Calculated properties

compound  symmetry  system  method  remark  result  observed
F (fluorine)  Cmce  under 6 GPa pressure  B3LYP  -  calculated min. direct gap 6.259 eV  -
Ti2PtSiGe  Immm  -  r²SCAN  -  cell volume per atom 15.2 A^3/atom  -
Ba2ZnN2  I4/mmm  -  GGA-PBEsol  -  ΔE_f -0.53 eV/atom  -
Pd4Cu5  Immm  -  HSEsol  -  density of states within about 0.2 eV of the Fermi energy 0.244 states/eV per atom  -
Nb3CrC3  R3m  +0.75% (0001) biaxial strain  PET-MAD-S 1.6 (machine-learned potential)  -  cell volume per atom 11.7 A^3/atom  -
Ti2ZrRuN4  P-6m2  -  PET-OMat-S (machine-learned potential)  -  ΔE_f -0.90 eV/atom  -
InAlO3  R3c  -  GGA-PBEsol  -  ε_s 13.7  -
Pb4SbBr5  C2/m  -  SevenNet-l3i5 (machine-learned potential)  -  ΔE_f -0.77 eV/atom  -
MoMnIrGe  F-43m  -  SevenNet-l3i5 (machine-learned potential)  -  cell volume per atom 14.1 A^3/atom  -
NbV2CrN4  Cmmm  -  GGA-PBEsol  -  cell volume per atom 9.0 A^3/atom  -
Nb3W5  Im-3m  -2.4% (001) biaxial strain  r²SCAN  -  D_calc 15.44 g/cm^3; average nearest-neighbor distance 2.757 Å; shortest W nearest-neighbour distance 2.757 Å; distance from W to its farthest first-shell neighbor 2.757 Å; perpendicular strain ε_⊥ along the (001) normal 2.163 %  -
V6ReMn  Cmmm  -  PET-OMat-S (machine-learned potential)  -  ΔE_f -0.20 eV/atom  -
K2AgYb3S6  C2/m  -  HSE  doubtful: a missing or small moment may come from starting with too little spin, or none  calculated band-gap energy 0.00 eV  -
Mg2AuAlTe4  I-42m  -  r²SCAN  -  elastic Debye temperature θ_D 188.0 K  -
La2FeIn  P4/mmm  -  GGA-PBEsol  -  density of states within about 0.2 eV of the Fermi energy 1.209 states/eV per atom; mean carrier speed at the Fermi energy 2.743 10⁵ m/s; spin polarization around the Fermi energy -41.11 %; largest atomic spin magnetic moment 1.510 μB  -
TaNb2VN4  Pmm2  +3% biaxial strain parallel to (001), zero out-of-plane strain  r²SCAN  without LO-TO splitting  highest phonon wavenumber at q = 0 (without LO–TO splitting) 600 cm^-1  -
BiInS3  Cmc21  -  N12-SX  -  photon energy at which the absorption coefficient reaches 10 μm⁻¹ 3.179 eV; reflectivity at 589 nm 25.29 %; refractive index at 589 nm 3.023; imaginary part of the refractive index at 589 nm 0.000; refractive index at 193 nm 1.600; imaginary part of the refractive index at 193 nm 2.084  -
LaYLiAl  P4mm  -  r²SCAN  -  density of states within about 0.2 eV of the Fermi energy 0.604 states/eV per atom; mean carrier speed at the Fermi energy 2.787 10⁵ m/s  -
Sn2BiSbSe5  Cmc21  -  PET-OMat-S (machine-learned potential)  without LO-TO splitting  highest phonon wavenumber at q = 0 (without LO–TO splitting) 179 cm^-1  -
MgCu2SiTe3S  Pc  -  M06-SX  -  calculated min. direct gap 1.948 eV; median optical transition energy 5.402 eV  -
Sn5SSe3Te  I4mm  uniaxially strained by -1% along [001]  HSE  -  average Poisson strain 0.058 %  -
Hf2PdAs4  P-4m2  -  PET-MAD-S 1.6 (machine-learned potential)  -  elastic stiffness coefficient c44 54.27 GPa; ν_VRH 0.324; longitudinal sound velocity v_l (polycrystalline) 4.397 km/s; polycrystalline transverse sound velocity 2.242 km/s; elastic Debye temperature θ_D 281.7 K  -
CuAl2-type diiron boride  -  -  GGA-PBEsol  -  cell volume per atom 8.7 A^3/atom  volume 9.24 Å³/atom (diffraction)
Ba2PbSe4  I4/mmm  -  MACE-MPA-0 (machine-learned potential)  -  ΔE_f -1.11 eV/atom  -